DFT results

According to HSE06, AuCu3In2 in Amm2 has a computed electronic band gap of 0.00 eV.

According to HISS, Al2PAs in P3m1 has a computed electronic band gap of 2.62 eV.

According to AM05, spinel cadmium gallium oxide has a computed electronic band gap of 1.67 eV. Experiment gives CdGa2O4 (Fd-3m) a band gap of 3.5 eV (powder, diffuse reflectance).

According to HSE06, tetragonal intermetallic ScTiPt4Al2 in P4/mmm (in the unit cell of ScTiNi4Al2) has a computed electronic band gap of 0.00 eV.

At the vdW-DF2 level, rhombohedral zinc zirconium nitride (ZnZr2N) in R3m shows a computed electronic band gap of 0.00 eV.

At the HSE06 level, Pd4InGaAl4 in C2/m shows a computed electronic band gap of 0.00 eV.

At the PBEsol level, bromellite (beryllium monoxide) shows a computed electronic band gap of 7.47 eV. In experiments on it, the band gap is 10.5 eV (300 K, average over anisotropy).

According to TASK, monoclinic CuGaO2 (copper(I) gallium oxide) in C2/m has a computed electronic band gap of 1.80 eV. Experimentally, CuGaO2 (phase not stated) has an optical gap of 3.6 eV (direct absorption edge, at F and L points).